DFT results

When Si3GeC2O4 (C2) is calculated with MACE-MPA-0+D3(BJ) (machine-learned potential), the V/N is 12.2 Å³ per atom.
When half-Heusler TiPtGe (F-43m) is calculated with DFT-PBEsol, the V/N is 17.3 Å³ per atom.
We ran PET-OMat-S (machine-learned potential) on GaAl intermetallic (R-3m, No. 166) and found that its V/N is 17.5 Å³ per atom.
We ran DFT-PBE on Li₃In intermetallic (I4/mmm, No. 139) and found that its V/N is 18.5 Å³ per atom.
When zinc blende hafnium carbide is calculated with DFT-PBE, the V/N is 16.0 Å³ per atom.
We ran PET-OMat-S+D3(BJ) (machine-learned potential) on As₃In₄Sb (P3m1, No. 156) and found that its V/N is 30.2 Å³ per atom.
When β-Sn3N4 (P63/m) is calculated with DFT-PBE, the V/N is 17.2 Å³ per atom.
We ran PBE+D3(BJ) on niobium molybdenum sulfide (NbMo₂S₆) (Cm, No. 8) and found that its V/N is 17.3 Å³ per atom.
When wurtzite zinc oxide is calculated with DFT-PBE, the V/N is 12.3 Å³ per atom. As measured, ZnO (P63mc) has a volume of 11.90 Å³/atom (293 K, diffraction).
We ran PET-OMat-S (machine-learned potential) on LiGaTe2 (R3m) and found that its V/N is 30.8 Å³ per atom.
When antimony telluride (R-3m, No. 166) is calculated with PBE+D3, the V/N is 32.8 Å³ per atom. As measured, it has a volume of 31.97 Å³/atom (302 K, diffraction).
We ran DFT-PBEsol on AgAl₅ intermetallic (C2/m, No. 12) and found that its V/N is 16.3 Å³ per atom.